DFT results

In$_{2}$Lu$_{6}$O (Fm$\bar{3}$m) (+2% equibiaxial strain in (001)) was studied in PET-MAD-S 1.6 (machine-learned potential), where its volume equals 23.3 Å³/atom.
Ir$_{7}$Cu (Fm$\bar{3}$m) was studied in SevenNet-0 (machine-learned potential), where its volume equals 14.4 Å³/atom.
Lu$_{3}$CaSe$_{4}$ (Cmmm) was studied in DFT (r2SCAN), where its volume equals 22.8 Å³/atom.
Within PET-OMat-S (machine-learned potential), BaPd3O4 (Cmmm) is found to have a volume of 17.1 Å³/atom.
Within Stillinger-Weber (force field), ZnHg$_{2}$Cd$_{3}$Te$_{6}$ (Cm) (-3% equibiaxial strain in (001)) is found to have a volume of 31.8 Å³/atom.
VBaO$_{3}$ (Pm$\bar{3}$m) (uniaxially strained by -1.5% along [111]) was studied in DFT (PBEsol), where its volume equals 11.7 Å³/atom.
Within DFT (PBEsol), Sc4CoRu3C8 (I-42m) (at 6 GPa) is found to have a volume of 10.8 Å³/atom.
ordered Mg$_{0.25}$Zn$_{0.75}$S (P$\bar{4}$3m) was studied in r2SCAN+SOC, where its volume equals 20.3 Å³/atom.
PbSiN2 (I-42d) was studied in hybrid DFT (HSE06), where its volume equals 13.5 Å³/atom.
Within DFT (PBEsol), scheelite-type LuVO4 (I41/a) (+0.8% biaxial strain in the (001) plane) is found to have a volume of 11.3 Å³/atom. Experiment gives unstrained LuVO4 (I41/amd) a volume of 12.80 Å³/atom (298 K, diffraction).
C7H8N4Te (P21) was studied in r2SCAN+D3(BJ) (remark: doubtful: the cell isn't fully relaxed), where its volume equals 11.0 Å³/atom.
Within rev-vdW-DF2, AlGa$_{7}$Te$_{2}$Se$_{6}$ (P3m1) (under 2 GPa) is found to have a volume of 24.8 Å³/atom.
Within CHGNet 0.3.0 (machine-learned potential), USi3 (Pm-3m) is found to have a volume of 16.3 Å³/atom. In experiments on it, the volume is 16.36 Å³/atom (diffraction).
Within DFT (LDA), In$_{4}$N$_{2}$AsSb (P3m1) is found to have a volume of 22.0 Å³/atom.
Within DFT (r2SCAN), GaZn$_{2}$AgTe$_{4}$ (I$\bar{4}$2m) is found to have a volume of 29.6 Å³/atom.
Cu$_{3}$Ir (C2/m) was studied in DFT (r2SCAN), where its volume equals 12.4 Å³/atom.